Calculations on NbRu8 [I4/mmm, No. 139] with r²SCAN yield a DOS within ~0.2 eV of EF of 1.045 states/eV per atom. With PBEsol, we obtain for BaIrO2 [Cmcm, No. 63] (under biaxial strain of -1% in the (010) plane) a DOS within ~0.2 eV of EF of 0.382 states/eV per atom, an E_strained − E_unstrained of 2.077 meV per atom and a direction-averaged in-plane stress σip (positive for tension) of -1.857 GPa. With PBEsol, we obtain for Mn2Co5Pt [P4mm] a DOS within ~0.2 eV of EF of 1.121 states/eV per atom, a spin polarization ratio near the Fermi energy of -14.19 % and a maximum local spin moment of 3.150 μB. With PBEsol, we obtain for AsBa [P63/mmc, No. 194] a DOS within ~0.2 eV of EF of 0.679 states/eV per atom and an average vF of 3.255 10⁵ m/s. Calculations on Y2FeMoCSi2 [Cm] with HSE12+SOC yield a DOS within ~0.2 eV of EF of 0.252 states/eV per atom. Calculations on In4Ir3 [R-3m, No. 166] with HSE06 yield a DOS within ~0.2 eV of EF of 0.372 states/eV per atom. Calculations on CePt2Zn3 [P6/mmm, No. 191] with PBEsol (remark: doubtful) yield a DOS within ~0.2 eV of EF of 1.409 states/eV per atom and a maximum local spin moment of 0.467 μB. Calculations on Ag3Nb2Pt [Pmm2, No. 25] with WC yield a DOS within ~0.2 eV of EF of 0.479 states/eV per atom. With vdW-DF-cx, we obtain for Ca2GaPt2Sn3 [Cm, No. 8] (pressurized to 0.5 GPa) a DOS within ~0.2 eV of EF of 0.336 states/eV per atom. Calculations on Ca2CuO3 (dicalcium cuprate) [Immm, No. 71] (pressurized to 20 GPa) with MS1 yield a DOS within ~0.2 eV of EF of 0.106 states/eV per atom. Calculations on CoPd [Pmma] with PBEsol yield a DOS within ~0.2 eV of EF of 1.100 states/eV per atom, an average vF of 2.703 10⁵ m/s, a spin polarization ratio near the Fermi energy of -76.06 %, a maximum local spin moment of 1.898 μB, an E_MCA (positive: easy axis, negative: easy plane) of 0.007 meV per atom and an E_MCA/V (easy axis positive) of 0.084 MJ/m³. In experiments on CoPd (alloy, Fm-3m), the ordered moment is 2 μB (for Co, neutron diffuse scattering). With r²SCAN, we obtain for AgOsSc2 [P4/mmm, No. 123] a DOS within ~0.2 eV of EF of 0.439 states/eV per atom and an average vF of 5.726 10⁵ m/s. Calculations on Al5As2Bi2N [R3m, No. 160] (in the unit cell of Al5NAs2Sb2) with r2SCAN+D4 yield a DOS within ~0.2 eV of EF of 0.169 states/eV per atom. With MS1, we obtain for Al2Ge3Zr5 [R-3m, No. 166] a DOS within ~0.2 eV of EF of 0.460 states/eV per atom. Calculations on MoRu2Zn [Fm-3m, No. 225] with AM05 yield a DOS within ~0.2 eV of EF of 0.257 states/eV per atom, an average vF of 4.794 10⁵ m/s, a shear modulus (VRH average) of 104.3 GPa, an E_Hill of 277.7 GPa, an elastic constant C11 of 383.7 GPa and an elastic constant C12 of 220.0 GPa. With r²SCAN, we obtain for CoB (cobalt monoboride) [Pnma, No. 62] a DOS within ~0.2 eV of EF of 0.191 states/eV per atom. Calculations on I (elemental iodine) [I4/mmm, No. 139] (pressurized to 4 GPa) with GAM yield a DOS within ~0.2 eV of EF of 0.477 states/eV per atom and an average vF of 12.56 10⁵ m/s. With WC, we obtain for Cu5Si (pentacopper silicide) [C2/m, No. 12] a DOS within ~0.2 eV of EF of 0.284 states/eV per atom. With LDA, we obtain for N4Ta2TiZr [Pmm2, No. 25] (under biaxial strain of +2% in the (001) plane) a DOS within ~0.2 eV of EF of 0.364 states/eV per atom. With mBEEF, we obtain for D0a Ni3Ta (+2% uniaxial deformation along [100]) a DOS within ~0.2 eV of EF of 0.598 states/eV per atom. With r²SCAN, we obtain for CoLa2MgO6 [R-3, No. 148] (+1.6% uniaxial deformation along [0001], cell otherwise fixed) a DOS within ~0.2 eV of EF of 0.571 states/eV per atom, a spin polarization ratio near the Fermi energy of -100 % and a maximum local spin moment of 0.750 μB. With LDA, we obtain for Sc5Sb [Cmmm] a DOS within ~0.2 eV of EF of 1.690 states/eV per atom. With LDA, we obtain for Cu2SnC2 [Imm2] a DOS within ~0.2 eV of EF of 0.337 states/eV per atom. Calculations on CaNi3Si2 [P6/mmm, No. 191] with r2SCAN+rVV10 yield a DOS within ~0.2 eV of EF of 0.597 states/eV per atom. Calculations on CuNi2Sn [Pmmn, No. 59] with PBEsol yield a DOS within ~0.2 eV of EF of 0.515 states/eV per atom and a total energy with respect to the Fm-3m structure of -10.05 meV per atom. With mTASK, we obtain for CoGaMnTi [F-43m, No. 216] (under biaxial strain of -1.6% in the (001) plane) a DOS within ~0.2 eV of EF of 0.410 states/eV per atom, an average vF of 3.304 10⁵ m/s, a spin polarization ratio near the Fermi energy of -4.73 % and a maximum local spin moment of 3.883 μB. Calculations on CaCuO2 [Cmmm, No. 65] with r2SCAN+D3(BJ) yield a DOS within ~0.2 eV of EF of 0.271 states/eV per atom. With HSE06, we obtain for BaCaNbO6Ta [F-43m, No. 216] (+3% uniaxial deformation along [001], cell otherwise fixed) a DOS within ~0.2 eV of EF of 0.232 states/eV per atom, an E_strained − E_unstrained of 12.15 meV per atom and a uniaxial stress σ (positive in tension) of 9.304 GPa. Calculations on Hf2OZr [Cc, No. 9] with optB86b-vdW yield a DOS within ~0.2 eV of EF of 0.358 states/eV per atom. Calculations on Cu2TaW3 [Cmmm, No. 65] (-3% uniaxial deformation along [010]) with r²SCAN yield a DOS within ~0.2 eV of EF of 0.637 states/eV per atom, an E_strained − E_unstrained of 10.53 meV per atom and a uniaxial stress σ (positive in tension) of -7.284 GPa. With SCAN, we obtain for La2Sb [I4/mmm, No. 139] (under biaxial strain of +2.4% in the (001) plane) a DOS within ~0.2 eV of EF of 1.285 states/eV per atom. Calculations on AuIn2Bi [R3m] with r²SCAN yield a DOS within ~0.2 eV of EF of 0.378 states/eV per atom and an average vF of 9.135 10⁵ m/s.